First-principles data

formula	symmetry	case	observed	functional	remark	calculated band-gap energy [eV]
LiO<sub>2</sub>Cl	Cmcm	pressure: 1 GPa	-	GW (G0W0@HSE06)	-	6.95
AlLaTe<sub>2</sub>	Pm	-2.4% uniaxial deformation along [001]	-	GW (G0W0@r²SCAN)	-	0.76
Ca<sub>2</sub>KCsSb<sub>2</sub>	P4mm	-	-	HSE	-	2.08
AuYS<sub>2</sub>	R-3m	-	-	GW (G0W0@PBEsol)	-	2.79
LaMg	Imma	on the lattice of LaIn	unstrained LaMg (Pm-3m): band gap 0 eV (a metal, no gap)	r²SCAN	-	0.00
NbLaO<sub>4</sub>	I4<sub>1</sub>/a	-1.5% uniaxial deformation along [001]	unstrained NbLaO4 (monoclinic fergusonite, C2/c): band gap 4.35 eV (powder, UV-vis diffuse reflectance)	HISS+SOC	-	6.53
SrCa3S4	P4/mmm	-	-	DFT-LDA	-	2.05
Mn<sub>4</sub>MgSe<sub>2</sub>Te<sub>3</sub>	I-4m2	-	-	HISS	-	2.09
HfCuN<sub>2</sub>	P3m1	-	-	PBEsol+DMFT	-	0.00
Cu<sub>2</sub>NaKTeSe	C2/m	-	-	WC	-	0.16
Li<sub>3</sub>ClI<sub>2</sub>	Imm2	+0.75% biaxial strain parallel to (001)	-	r²SCAN	-	4.81
ZnMgHgS<sub>3</sub>	Cm	-	-	LDA+U	-	0.84
Sn<sub>3</sub>S<sub>5</sub>Se	P31m	+1.5% biaxial strain parallel to (0001)	-	TASK	-	1.88
Pd<sub>2</sub>Si	I4/mmm	-	Pd2Si (P-62m): band gap 0 eV (a metal, no gap)	TPSS	-	0.00
BaCsAs	P4/nmm	keeping the CsBaP lattice	-	HSE	-	1.45
Al<sub>4</sub>CO<sub>4</sub>	Cmc2<sub>1</sub>	-	-	GW (G0W0@r²SCAN)	-	6.07
GaAs	P4<sub>2</sub>/mnm	-	GaAs (zincblende, F-43m): band gap 1.42 eV (300 K, spectroscopic ellipsometry)	HSE	-	1.36
Cd<sub>2</sub>Cl<sub>3</sub>Br	Pmm2	-	-	GLLB-SC	-	4.46
Zr6CB5	P4/mmm	-	-	WC	-	0.00
AgNi<sub>3</sub>N	Pm-3m	-1.5% biaxial strain parallel to (001)	-	HSE	-	0.00
LiNaK<sub>2</sub>Se<sub>2</sub>	P-4m2	-	-	r²SCAN	-	2.96
AlAgTe<sub>2</sub>	R-3m	-	AlAgTe2 (I-42d): band gap 2.35 eV	HSE	-	0.80
PbSrSSe	R3m	-	-	DFT-LDA	-	1.41
Al<sub>2</sub>In<sub>3</sub>P<sub>2</sub>Sb<sub>3</sub>	R3m	+1.5% uniaxial deformation along [1-100]	-	HSEsol	-	0.00
B<sub>3</sub>As<sub>2</sub>Sb	P3m1	-	-	HSE	-	1.30
HgMgSe<sub>2</sub>	P3m1	-	-	r²SCAN+rVV10	-	0.46
Sr<sub>3</sub>STe<sub>2</sub>	P-3m1	keeping the Ba<sub>3</sub>STe<sub>2</sub> lattice	-	ωB97X	-	6.98
K3NaW2O8	P-3m1	-	-	HSE	-	6.47
Ga<sub>2</sub>AgAsS<sub>2</sub>	I-4m2	pressure: 1 GPa	-	GGA-PBEsol	doubtful: the gap is so narrow that the bands may be crossed or inverted	0.14
WSe<sub>3</sub>	Im-3	-1% biaxial strain parallel to (001)	-	HISS	-	0.00
AgCuBi2Se4	I-4	at 4 GPa	-	PBE0-1/3	-	2.18
ZnH<sub>4</sub>O<sub>2</sub>Br<sub>2</sub>	C2/m	-	-	DSH	-	6.54